Compound, Symmetry, System, Theory, Remark, Result, observed
HgSbSeS2, -, "sheet, +3.2% biaxial strain in its plane", PBEsol, -, electron affinity 4.83 eV, -
Li₅HfNAs₂, "P4/mmm, tetragonal", -, PBEsol, -, density of states within about 0.2 eV of the Fermi level 0.106 states/eV per atom; shear modulus (Hill average) 49.90 GPa; Young's modulus (Hill average) 120.4 GPa; elastic constant C11 134.6 GPa; elastic constant C12 29.88 GPa; elastic constant C13 18.02 GPa, -
CsAuO, "Cmcm, orthorhombic", -, MACE-MPA-0+D3(BJ) (machine-learned potential), without LO-TO splitting, top optical phonon 499 cm-1, -
Sr₂HfTiO₆, "Pmm2, orthorhombic", "(001) biaxial strain, ε = -1.5%", r2SCAN, -, lattice constant a 3.966 Å; lattice constant b 7.851 Å; lattice constant c 4.111 Å; density 6.456 g/cm³; mean distance to the nearest neighbour 2.084 Å; shortest distance from Sr to its first shell of neighbours 2.689 Å, -
cubic silver tantalate, -, "(001) biaxial strain, ε = -2%", r2SCAN, -, mean electron mass 0.36 m_e, -
Al₂NP, "P3m1, trigonal", -2.4% [1-100] uniaxial strain, PW91, "doubtful: the k-mesh, or the interpolation on it, may be too coarse; without LO-TO splitting", top optical phonon 632 cm-1, -
Mg2InSbO2, I4/mmm, at 4 GPa, PBEsol, -, volume 15.4 Å³/atom, -
FeGe₂Te₂Se, "P1, triclinic", -, LDA, not the ground state; doubtful: it includes the strain energy of another functional's geometry, energy of formation 0.06 eV/atom, -
In2Ga2PSb3, P3m1, -, PET-OMAD-S (machine-learned potential), without LO-TO splitting, top optical phonon 323 cm-1, -
PdNiGe2, Pmn21, -0.5% uniaxial strain along [100], PET-MAD-S 1.6 (machine-learned potential), -, "energy relative to the unstrained cell 0.079 meV/atom; uniaxial stress, positive in tension -0.337 GPa", -
Hf₄SnGeSi₂O₁₆, "P-4m2, tetragonal", -, PBE, doubtful, hole mass (harmonic mean over directions) 2.977 m_e, -
PbZnSSe, P3m1, -1.5% uniaxial strain along [1-100], PBE+D3(BJ), -, lattice constant a 3.879 Å; lattice constant c 15.23 Å; density 6.354 g/cm³; mean distance to the nearest neighbour 2.543 Å; shortest distance from Se to its first shell of neighbours 2.754 Å; longest distance from Se to its first shell of neighbours 2.806 Å, -
Ba₂ZrTiO₆, "Fm-3m, cubic", -0.5% [111] uniaxial strain, r2SCAN, doubtful, hole mass (harmonic mean over directions) 1.238 m_e, -
Zn₄Ta₂O₉, "P-3c1, trigonal", "(0001) biaxial strain, ε = -0.5%", r2SCAN, -, theoretical smallest direct gap 3.659 eV, -
HfZrTi2O8, P-4m2, -1.6% biaxial strain in the (110) plane, HSEsol, -, theoretical band gap 3.61 eV, -
Ni₄SiGe₃, "Pm, monoclinic", fixed Pt₄SiGe₃ cell, PBEsol, -, density of states within about 0.2 eV of the Fermi level 0.388 states/eV per atom, -
HfMo₃N₄, "C2/m, monoclinic", -, PBE, -, density of states within about 0.2 eV of the Fermi level 0.375 states/eV per atom, -
LaTiAl4, P6/mmm, +1.5% uniaxial strain along [11-20], PET-MAD-S 1.6 (machine-learned potential), -, lowest optical phonon at the zone centre (negative if imaginary) 101.8 cm⁻¹, -
Sc2SeTe2, -, sheet, HSE06, -, theoretical band gap 1.03 eV, -
aluminum arsenide, -, "(001) biaxial strain, ε = +1%", PBE, -, volume 23.8 Å³/atom, unstrained AlAs (F-43m): volume = 22.67 Å³/atom (diffraction)
FePS₄, -, "2D sheet, fixed NiPS₄ cell", r²SCAN+rVV10, -, largest spin moment on one atom 1.019 μB, -
Au₂Cu₂In₃Sn, "Pmm2, orthorhombic", "(010) biaxial strain, ε = +1%", r2SCAN, doubtful, density of states within about 0.2 eV of the Fermi level 0.298 states/eV per atom; energy relative to the unstrained cell 0.376 meV/atom, -
cubic strontium stannate, "Pm-3m, cubic", at a pressure of 10 GPa, GW (G0W0@PBE), -, theoretical band gap 3.79 eV, "SrSnO3 (Pnma): optical gap = 3.88 eV (298 K, direct allowed, undoped sample, UV-visible absorption)"
PbCd₅Se₅Te, "Cm, monoclinic", -, LDA, -, hole mass (harmonic mean over directions) 1.065 m_e, -
TlLuS2, R-3m, -1% uniaxial strain along [0001], PBEsol, -, "energy relative to the unstrained cell 0.675 meV/atom; uniaxial stress, positive in tension -0.803 GPa", -
SnGeS₄, -, "2D sheet, -2% in-plane uniaxial strain perpendicular to the shortest lattice vector", PBE, -, ionization energy 6.53 eV, -
InNbS₄, "R-3m, rhombohedral", -, LDA, -, bulk modulus 90 GPa, -
Cd₃PAs, "Cmme, orthorhombic", -, PET-OMAD-S (machine-learned potential), -, volume 24.3 Å³/atom, -
HfZr₂GeO₈, "Cm, monoclinic", -, PBEsol, -, volume 13.2 Å³/atom, -
PbSnAs₂, "R3m, rhombohedral", "(0001) biaxial strain, ε = +1.6%", r2SCAN, "doubtful: the k-points may have missed a band edge, or a crossing of bands", theoretical band gap 0.16 eV, -
Hg₆Si₂O₇, -, "2D sheet, uniaxial strain ε_xx = -2.4%, x ∥ shortest lattice vector", PBE, -, "energy relative to the unstrained cell 1.047 meV/atom; uniaxial stress, positive in tension -0.280 N/m", -
In₃GaS₄, "P3m1, trigonal", -, PBEsol+D3, -, hole mass (harmonic mean over directions) 0.271 m_e, -